{"compound": "NaCrSe2", "space_group": "R-3m", "system": "Pt atom occupying a Cr lattice site (Pt(Cr)), 25% Pt substitution", "method": "GGA-PBEsol", "lattice constant a [Å]": 3.739, "lattice constant c [Å]": 20.24, "mean distance from the doped site to its 6 nearest neighbours [Å]": 2.556, "change in volume per atom [%]": 1.160}
{"compound": "InGaN2", "space_group": "P3m1", "system": "C atom occupying a N lattice site (C(N)) (site 2 of 6), site fraction 1/18", "method": "GGA-PBE", "lattice constant a [Å]": 3.396, "lattice constant c [Å]": 16.79, "mean distance from the doped site to its 4 nearest neighbours [Å]": 2.100, "change in volume per atom [%]": 0.497}
{"compound": "PbSn2O3", "space_group": "P21/m", "method": "PBE+D3(BJ)", "lattice constant a [Å]": 4.842, "lattice constant b [Å]": 3.906, "lattice constant c [Å]": 11.70}
{"compound": "MnZn5O6", "space_group": "P3m1", "system": "Ga atom occupying a Zn lattice site (Ga(Zn)) (site 4 of 5), 20% Ga substitution", "method": "GGA-PBE", "lattice constant a [Å]": 3.325, "lattice constant c [Å]": 16.09, "mean distance from the doped site to its 4 nearest neighbours [Å]": 1.987, "change in volume per atom [%]": 2.391}
{"compound": "NaBiTi2O6", "space_group": "R3", "system": "Nb substituting for Ti (6-fold site), 12.5% Nb", "method": "GGA-PBEsol", "lattice constant a [Å]": 5.466, "lattice constant c [Å]": 13.55, "mean distance from the doped site to its 6 nearest neighbours [Å]": 1.985, "change in volume per atom [%]": 0.592}
{"compound": "β-Ge3N4", "space_group": "P63/m", "system": "Sb substituting for Ge, 1 in 12", "method": "GGA-PBE", "lattice constant a [Å]": 8.236, "lattice constant c [Å]": 3.172, "mean distance from the doped site to its 4 nearest neighbours [Å]": 2.035, "change in volume per atom [%]": 3.374}
{"compound": "CrB-type CaSi", "space_group": "Cmcm", "system": "Y substituting for Ca, 1 in 16", "method": "GGA-PBEsol", "lattice constant a [Å]": 4.455, "lattice constant b [Å]": 10.63, "lattice constant c [Å]": 3.856, "mean distance from the doped site to its 15 nearest neighbours [Å]": 3.407, "change in volume per atom [%]": -0.734}
{"compound": "Cd6S3TeSe2", "space_group": "P31m", "method": "GGA-PBE", "lattice constant a [Å]": 7.506, "lattice constant c [Å]": 7.087, "density [g/cm³]": 5.072, "mean distance to the nearest neighbour [Å]": 2.614, "shortest distance between two atoms [Å]": 2.568}
{"compound": "Ge2Si", "space_group": "C2/m", "system": "Ga atom occupying a Ge lattice site (Ga(Ge)) (next to 3 Ge and 1 Si), biaxially strained by +0.5% in the (001) plane ({311} in cubic notation), substituted fraction 1/24", "method": "GGA-PBEsol", "lattice constant a [Å]": 13.14, "lattice constant b [Å]": 3.986, "lattice constant c [Å]": 5.574, "mean distance from the doped site to its 4 nearest neighbours [Å]": 2.433, "change in volume per atom [%]": -0.063}
{"compound": "Hf4TiC5", "space_group": "R-3m", "method": "r²SCAN", "lattice constant a [Å]": 3.245, "lattice constant c [Å]": 39.60}
{"compound": "Zn3STe2", "space_group": "P3m1", "system": "Bi atom occupying a Te lattice site (Bi(Te)) (site 2 of 2), 25% Bi substitution", "method": "GGA-PBEsol", "lattice constant a [Å]": 4.087, "lattice constant c [Å]": 10.37, "mean distance from the doped site to its 4 nearest neighbours [Å]": 2.707, "change in volume per atom [%]": 0.783}
{"compound": "PdNiGe", "space_group": "P3m1", "experiment": "PdNiGe (PbFCl type, P4/nmm): density = 9.74 g/cm³ (X-ray density, X-ray diffraction)", "method": "GGA-PBE", "lattice constant a [Å]": 4.078, "lattice constant c [Å]": 5.926, "density [g/cm³]": 9.251, "mean distance to the nearest neighbour [Å]": 2.433, "shortest distance between two atoms [Å]": 2.321}
{"compound": "TaS2", "system": "P atom occupying a S lattice site (P(S)) in a sheet, site fraction 1/24", "method": "GGA-PBEsol", "lattice constant a [Å]": 3.333, "height between the outermost atoms [Å]": 3.148, "mean distance from the doped site to its 3 nearest neighbours [Å]": 2.458, "change in area per atom [%]": 0.246}
{"compound": "cubic ZrN", "experiment": "a = 4.577 Å (fcc), density = 7.09 g/cm³ (fcc)", "method": "r²SCAN", "lattice constant a [Å]": 4.588, "density [g/cm³]": 7.237, "mean distance to the nearest neighbour [Å]": 2.294, "mean distance from Zr to its 6 nearest neighbours [Å]": 2.294}
{"compound": "Sb2SeTe2", "space_group": "P1", "method": "PBE+D3(BJ)", "lattice constant a [Å]": 4.189, "lattice constant b [Å]": 7.256, "lattice constant c [Å]": 10.08}
{"compound": "W2SSe3", "space_group": "P3m1", "system": "Br atom occupying a Se lattice site (Br(Se)) (site 1 of 3), site fraction 1/12", "method": "PBE+D3(BJ)", "lattice constant a [Å]": 3.238}
{"compound": "Pd4GeSi", "space_group": "P-6", "method": "GGA-PBE", "lattice constant a [Å]": 6.662, "lattice constant c [Å]": 6.981}
{"compound": "Hf2TiVN4", "space_group": "P2/m", "system": "Sn substituting for V, 1 in 4", "method": "GGA-PBE", "lattice constant a [Å]": 5.342, "lattice constant b [Å]": 3.157, "lattice constant c [Å]": 5.488, "mean distance from the doped site to its 6 nearest neighbours [Å]": 2.214, "change in volume per atom [%]": 2.518}
{"compound": "AlCo", "space_group": "P-6m2", "method": "GGA-PBEsol", "lattice constant a [Å]": 2.708, "lattice constant c [Å]": 3.744}
{"compound": "Li4PH", "space_group": "C2/c", "method": "GGA-PBEsol", "lattice constant a [Å]": 7.439, "lattice constant b [Å]": 12.09, "lattice constant c [Å]": 5.260}
{"compound": "NaTl-type LiGa", "experiment": "a = 6.15 Å (NaTl type, 300 K)", "method": "r²SCAN", "lattice constant a [Å]": 6.167}
{"compound": "NiTi2", "system": "slab cut parallel to the (111) plane, ca. 10 Å thick", "method": "GGA-PBE", "lattice constant a [Å]": 4.132, "mean distance to the nearest neighbour [Å]": 2.510, "height between the outermost atoms [Å]": 8.282}
{"compound": "InGa3O6", "space_group": "Cm", "system": "Si substituting for Ga (site 1 of 3), 11.1% Si", "method": "GGA-PBEsol", "lattice constant a [Å]": 11.57, "lattice constant b [Å]": 3.131, "lattice constant c [Å]": 6.726, "mean distance from the doped site to its 6 nearest neighbours [Å]": 1.838, "change in volume per atom [%]": -0.982}
{"compound": "SnSi2Ge3", "space_group": "P3m1", "method": "GGA-PBE", "lattice constant a [Å]": 4.099, "lattice constant c [Å]": 10.08}
{"compound": "Bi2Sb2S3Te3", "space_group": "Cm", "method": "PBE+D3(BJ)", "lattice constant a [Å]": 19.41, "lattice constant b [Å]": 4.141, "lattice constant c [Å]": 7.169, "density [g/cm³]": 6.612, "mean distance to the nearest neighbour [Å]": 2.825, "β of the conventional cell [°]": 96.29}
{"compound": "Fe2AlB2 MAB phase", "experiment": "a = 2.926, b = 11.028, c = 2.866 Å (powder X-ray diffraction, on the paper's own axes)", "method": "GGA-PBEsol", "lattice constant a [Å]": 2.895, "lattice constant b [Å]": 11.00, "lattice constant c [Å]": 2.795, "density [g/cm³]": 5.983, "mean distance to the nearest neighbour [Å]": 1.996, "shortest distance between two atoms [Å]": 1.743}
{"compound": "HfTa3C4", "space_group": "Pm-3m", "method": "r²SCAN", "lattice constant a [Å]": 4.502}
{"compound": "MgZn3O4", "space_group": "I-42m", "system": "under +2.4% of biaxial strain in the (001) plane", "method": "GGA-PBEsol", "lattice constant a [Å]": 4.663, "lattice constant c [Å]": 8.783}
{"compound": "GaAl5Sb6", "space_group": "P3m1", "system": "Si substituting for Al (site 1 of 5), 1 in 15", "method": "r²SCAN", "lattice constant a [Å]": 4.381, "lattice constant c [Å]": 21.29, "mean distance from the doped site to its 4 nearest neighbours [Å]": 2.664, "change in volume per atom [%]": 0.195}
{"compound": "TiMo2", "space_group": "Fmmm", "system": "Zr substituting for Ti, 25% Zr", "method": "GGA-PBEsol", "lattice constant a [Å]": 3.139, "lattice constant b [Å]": 4.557, "lattice constant c [Å]": 13.27, "mean distance from the doped site to its 8 nearest neighbours [Å]": 2.764, "change in volume per atom [%]": 2.726}
{"compound": "FeB-type HfSi", "experiment": "a = 6.889, b = 3.772, c = 5.223 Å (diffraction, on the paper's own axes), density = 10.27 g/cm³ (FeB type)", "method": "GGA-PBEsol", "lattice constant a [Å]": 6.837, "lattice constant b [Å]": 3.767, "lattice constant c [Å]": 5.211, "density [g/cm³]": 10.22, "mean distance to the nearest neighbour [Å]": 2.573, "shortest distance between two atoms [Å]": 2.455}
{"compound": "Mg2Cd2ZnHgTe6", "space_group": "C2", "system": "In substituting for Cd (site 2 of 2), 16.7% In", "method": "r²SCAN", "lattice constant a [Å]": 6.490, "lattice constant b [Å]": 19.31, "lattice constant c [Å]": 6.499, "mean distance from the doped site to its 4 nearest neighbours [Å]": 2.885, "change in volume per atom [%]": 0.989}